According to SCAN, SrNiCu2 (R-3m) has a calculated E_gap of 0.00 eV.

According to LDA, BiTeS₂ (C2) (remark: doubtful: the gap is so narrow that the bands may be crossed or inverted) has a calculated E_gap of 0.03 eV.

At the HSE06 level, NaInO₂ (sodium indate) (I4̄2d) (remark: doubtful: it relaxed to a cell whose proportions differ from the given one's by over 8%) shows a calculated E_gap of 3.05 eV. As measured, NaInO2 (rhombohedral delafossite, R-3m) has a band gap of 3.9 eV (powder, diffuse reflectance spectroscopy).

According to HSEsol+SOC, CaSF (C2/m) has a calculated E_gap of 3.06 eV.

At the LDA level, ScRuNiIn (F4̄3m) shows a calculated E_gap of 0.00 eV.

According to DD-PBE0, Ca₂Ga₄Se₃S₅ (Pm) has a calculated E_gap of 3.52 eV.

At the r2SCAN level, Ag2CdGeSe2Te2 (C2) (-1% uniaxial strain along [010]) shows a calculated E_gap of 0.25 eV.

At the HSE06 level, Li₂AlF₅ (P4/mmm) shows a calculated E_gap of 8.14 eV.

At the HSE06 level, RbAu₂PSe₄ (I222) (external pressure of 1.5 GPa) shows a calculated E_gap of 1.76 eV.

At the LDA level, InGa₂P₃ (I4̄m2) shows a calculated E_gap of 0.96 eV.

At the r2SCAN level, Hg₂Zn₅STe₆ (R3m) (remark: doubtful: the gap is so narrow that the bands may be crossed or inverted) shows a calculated E_gap of 0.11 eV.

According to HSE06, GaScGe₂O₇ (C2) has a calculated E_gap of 5.37 eV.

According to HSE06, Cd₂PbZnSTe₃ (Amm2) (cell parameters taken from Cd₂HgZnSTe₃) has a calculated E_gap of 0.00 eV.

At the r²SCAN+rVV10 level, NiCuAg₃ (Cm) shows a calculated E_gap of 0.00 eV.

At the r²SCANh level, Ca₂LaNbO₆ (R3) (-2% (0001) biaxial strain) shows a calculated E_gap of 5.07 eV.

At the DD-r²SCANH level, Rb2NaIrCl6 (Fm-3m) shows a calculated E_gap of 4.96 eV.

At the r²SCAN+D3(BJ) level, Ge₃S₅Se (Cm) shows a calculated E_gap of 0.51 eV.

According to HSE06, MgCdZn3S5 (R3m) has a calculated E_gap of 2.90 eV.

At the r2SCAN level, HfPtRhIn (F-43m) shows a calculated E_gap of 0.00 eV.

According to rVV10, NaBa₄B₃N₆ (Im3̄m) has a calculated E_gap of 1.92 eV.

According to r²SCAN+D3(BJ), LaF₂I (R3̄m) has a calculated E_gap of 3.38 eV.

At the r²SCAN+SOC level, In₂Al₃As₃Bi₂ (Imm2) shows a calculated E_gap of 0.00 eV.

At the r2SCAN level, Pt6In2N (Fm-3m) shows a calculated E_gap of 0.00 eV.

At the optB88-vdW level, Hf3AgGa2 (P4/mmm) shows a calculated E_gap of 0.00 eV.

According to HSE03, Lu2AgP2O (C2/m) has a calculated E_gap of 0.22 eV.

According to PBEsol, Hg2Zn3STe4 (R3m) (on the lattice of Cd2Zn3STe4) has a calculated E_gap of 0.00 eV.

At the HISS level, LaIn₂HgSi (I4mm) shows a calculated E_gap of 0.00 eV.

At the N12-SX level, TlInSeI₆ (I4̄) shows a calculated E_gap of 1.74 eV.

According to PBEsol+DMFT, TiSiC₂ (R3m) has a calculated E_gap of 1.27 eV.

At the HSE06 level, stannite Cu₂HgSnSe₄ (I4̄2m) ([001]–[110] shear strain: +3%) shows a calculated E_gap of 0.28 eV. As measured, unstrained Cu2HgSnSe4 (stannite, I-42m) has a band gap of 0.17 eV (300 K, direct).

According to DSH, Al4PAs2Sb (P-42m) (-1.2% uniaxial strain along [110]) has a calculated E_gap of 1.29 eV.

At the r²SCAN+SOC level, Zr2NbC2 (C2/c) shows a calculated E_gap of 0.00 eV.